Simulation summary

Formula, Space group, System, lab value, Method, Remark, Result
In2Al3BN6, P3m1, -, -, DFT (LDA), -, calculated band gap 0.4 eV
ordered W0.5Mo0.5Se2, No. 187, -, -, GFN1-xTB (tight binding), -, hole mass (harmonic mean over directions) 0.675 m_e
ordered Li3Cd0.5Zn0.5, No. 166, under biaxial strain of -3.6% in the (0001) plane, -, MACE-MPA-0 (machine-learned potential), -, volume 17 Å³ per atom
MoWTaN3, No. 156, under biaxial strain of +2% in the (0001) plane, -, DFT-PBE, -, strain normal to the (0001) plane -1.229 %
ordered Ge0.5Si0.5S2, No. 82, -, -, RPBE, -, volume 26 Å³ per atom
Ni3PdGe4, No. 6, -, -, MACE-MPA-0 (machine-learned potential), -, lowest optical phonon at the zone centre (negative if imaginary) 86.62 cm⁻¹
Pb2SSe, P3m1, on the lattice of Hg2SSe, "unstrained PbS0.5Se0.5 (alloy, Fm-3m): band gap 0.33 eV (300 K)", DFT-PBE, -, calculated band gap 0.6 eV
zinc blende MgSe, No. 216, -, "MgSe (NaCl type (B1), Fm-3m): formation enthalpy -272 kJ/mol (298 K)", DFT-r2SCAN, -, formation energy -1.5 eV per atom
Mg3GeO4, No. 8, -, -, rVV10, -, mean distance from the Mg site to its 4 nearest neighbours 2.116 Å
Ti2HfSr3O9, No. 123, -, -, HSEsol, -, calculated band gap 3.2 eV
VGeSi, No. 107, -, -, PET-OMat-S (machine-learned potential), -, shear modulus (Hill average) 102.7 GPa; Young's modulus (Hill average) 250.9 GPa; elastic constant C11 222.6 GPa; elastic constant C12 151.8 GPa; elastic constant C13 85.16 GPa; elastic constant C33 265.6 GPa
Sr2ScNbO6, Amm2, -, -, HSEsol, "doubtful: the step to a band edge, which was taken from another method's bands, may not hold here", calculated band gap 2.8 eV
ordered W0.5Mo0.5O3, No. 103, "(001) plane strained biaxially by +1%, remaining dimensions unchanged", -, DFT-PBEsol, -, mean distance to the nearest neighbour 1.817 Å; shortest distance from O to its first shell of neighbours 1.716 Å; longest distance from O to its first shell of neighbours 1.904 Å
ordered AlP0.25As0.5Sb0.25, No. 156, -, -, DFT-HSE06, -, calculated smallest direct gap 1.151 eV
SnNi2Hf2, No. 127, +0.75% strain applied along the [100] axis, -, PET-MAD-S 1.6 (machine-learned potential), -, volume 17 Å³ per atom
calcite-type ScBO3, -, under biaxial strain of +2.4% in the (0001) plane, -, DFT-PBE, -, calculated band gap 4.0 eV
Pt3Fe3TaSc, No. 115, -, -, DFT (LDA), doubtful: it includes the strain energy of another functional's geometry, formation energy -0.5 eV per atom
B1 YSe, -, under biaxial strain of -1% in the (001) plane, unstrained YSe (Fm-3m): volume 23.19 Å³/atom (diffraction), DFT-PBE, -, volume 24 Å³ per atom
CoFe6, No. 12, -, -, PET-OMat-S (machine-learned potential), -, shear modulus (Hill average) 84.09 GPa; Young's modulus (Hill average) 210.9 GPa; Poisson's ratio (Hill average) 0.254; longitudinal speed of sound in a polycrystal 5.598 km/s; transverse speed of sound in a polycrystal 3.214 km/s; elastic Debye temperature 471.1 K
Ru3Ir5, Amm2, -, -, LAK, "doubtful: the k-mesh, or the interpolation on it, may be too coarse", density of states within about 0.2 eV of the Fermi level 0.931 states/eV per atom
ordered Ge0.2Si0.8C, No. 119, -, -, PET-OMat-S (machine-learned potential), -, elastic constant C44 216.1 GPa
Al10MoNi, No. 149, -, -, DFT-PBE, -, calculated band gap 0.0 eV
Na4H3F, No. 123, -, -, SevenNet-l3i5 (machine-learned potential), -, lowest optical phonon at the zone centre (negative if imaginary) 92.72 cm⁻¹
ordered Sn1.5Ge0.5C, No. 44, -, -, rev-vdW-DF2, -, density of states within about 0.2 eV of the Fermi level 0.090 states/eV per atom